## As1 Ca2 Cd1 Sb1 (space group Cmc2$_{1}$)
hybrid DFT (HSE06) results
V/N: 28 Å3/atom

## 3R-AgAlO$_{2}$, Ag-site As, substituted fraction x = 1/7
DFT (r2SCAN) results
calculated largest energy gap near the Fermi level: 0.532 eV
calculated HOMO-LUMO gap: 0.133 eV
measured: undoped AgAlO2 (3-layer polytype, R-3m): band gap 3.2 eV (powder, diffuse reflectance)

## ordered Mg$_{0.25}$Hg$_{0.75}$Se$_{0.25}$Te$_{0.75}$ (space group R3m), (11$\bar{2}$0) facet, thickness t = 9.1 Å
WC results
IP: 5.3 eV

## Cu3 K1 P2 Rb2 (space group R$\bar{3}$m)
PET-OMAD-S (machine-learned potential) results
V/N: 24 Å3/atom

## Ga3 La1 Zn1 (space group I4mm)
TM results
near-Fermi-level density of states (DOS, window half-width ≈ 0.4 eV): 0.270 states/eV per atom

## half-Heusler TiNiSb, (110) facet, thickness t = 6.2 Å
v2-sregTM results
near-Fermi-level density of states (DOS, window half-width ≈ 0.2 eV): 0.729 states/eV per atom

## Ge2 Mo1 Si2 Ti1 (space group F222)
PET-OMAD-S (machine-learned potential) results
bulk modulus K: 154 GPa

## In2SSe2 (space group C2/m)
DFT (LDA) results
remark: doubtful: it includes the strain energy of another functional's geometry
formation enthalpy: -0.5 eV/atom